Comparing methods with experiment: volume

UN (Fm-3m): calculated: PET-OMat (a learned potential that was trained on PBE), at its own relaxed structure and not DFT's 14.33 Å³/atom; r²SCAN 14.73 Å³/atom; GGA-PBEsol 13.92 Å³/atom; LDA 13.7 Å³/atom; BLYP 15.23 Å³/atom; HSE 14.92 Å³/atom; r2SCAN+D4 14.66 Å³/atom; MS2 13.95 Å³/atom | expt.: 14.56 Å³/atom (diffraction); 14.62 Å³/atom (diffraction)
HgTe (F-43m): calculated: PBE0 35.25 Å³/atom; HSE 35.43 Å³/atom; r2SCAN+D3(BJ)+SOC 34.48 Å³/atom; GGA-PBE 36.86 Å³/atom; RPBE+U+SOC 38.42 Å³/atom; BLYP+D3(BJ) 34.26 Å³/atom; CHGNet 0.3.0 (machine-learned potential) 36.86 Å³/atom; r²SCAN 35.53 Å³/atom | expt.: 33.85 Å³/atom (diffraction)
La3CoGaS7 (P63): calculated: r²SCAN 22.79 Å³/atom | expt.: 22.42 Å³/atom (173 K, diffraction)
LiEu2Ge3 (Pnnm): calculated: r²SCAN 23.45 Å³/atom | expt.: 24.29 Å³/atom (293 K, diffraction)